Calculated properties

We ran GGA-PBE on HfVO₄ (space group Cmmm) and found that its N(E) within ~0.2 eV of EF is 0.515 states/eV per atom, its spin polarization near the Fermi level is 100 % and its largest on-site spin moment is 0.910 Bohr magnetons. We ran PET-OMAD-S+D3(BJ) (machine-learned potential) on silicon(IV) sulfide (SiS₂) (space group P2₁/c) and found that its cell volume per atom is 20.9 Å3/atom. In experiments on SiS2 (I-42d), the volume is 21.34 Å³/atom (diffraction).